At the GGA-PBEsol level, tetragonal Pb$_2$ZrTiO$_6$ in No. 87 shows a volume of 13.0 Å3/atom. At the vdW-DF2 level, TiSi in Cmmm (+1% biaxial strain in the (100) plane) shows a mean density of states in a window of roughly ±0.2 eV centred on E$_F$ of 0.650 states/eV per atom, a strain-induced change in total energy of 1.649 meV/atom and a mean biaxial stress (tension positive) of 1.519 GPa. According to GGA-PBEsol, cubic CsTlCl$_3$ in No. 225 (+2% [110] uniaxial strain) has a computed E$_g$^dir of 1.323 eV. At the rev-vdW-DF2 level, In4Se3S in P3m1 shows an orientationally averaged effective hole mass (harmonic average) of 0.118 m_0. According to SCAN, hexagonal BaSrMn$_2$O$_6$ in No. 187 (ferromagnetic (0001) sheets with alternating magnetization) (remark: doubtful: it includes the strain energy of another functional's geometry) has an energy difference ΔE with respect to the ferromagnetically initialised state of -148.2 meV per Mn atom. According to HSE06@PBE, brownmillerite Ba$_2$In$_2$O$_5$ (-0.75% [100] uniaxial strain) has a computed E$_g$^dir of 2.284 eV. In experiments on Ba2In2O5 (Ima2), the optical gap is 2.94 eV (at an unstated temperature, by diffuse reflectance spectroscopy, on a polycrystal). According to GGA-PBEsol, TiNiSi2 in P4/mmm has a lowest ω$_{opt}$(Γ) (< 0 if imaginary) of 63.37 cm⁻¹. According to CHGNet 0.3.0 (machine-learned potential), tetragonal BaCaMn$_2$O$_6$ in No. 123 (remark: not the ground state) has a volume of 12.0 Å3/atom. At the PET-OMat-S (machine-learned potential) level, a sheet of VS2 (remark: without LO-TO splitting) shows a highest-frequency Γ mode without LO–TO splitting of 419 cm⁻¹. At the GGA-PBE level, trigonal ordered Cd$_{0.25}$Zn$_{0.75}$S in No. 156 ((10$\bar{1}$0)-plane biaxial strain: +1.5%) (remark: without LO-TO splitting) shows a highest-frequency Γ mode without LO–TO splitting of 316 cm⁻¹. According to LAK, orthorhombic KAgH$_2$O$_2$ in No. 28 has an average electron effective mass of 0.52 m_0. According to r²SCAN, hexagonal CdS in No. 186 has an orientationally averaged effective hole mass (harmonic average) of 0.379 m_0. Experimentally, CdS (phase not stated) has a hole mass of 0.8 m_e (weighted average).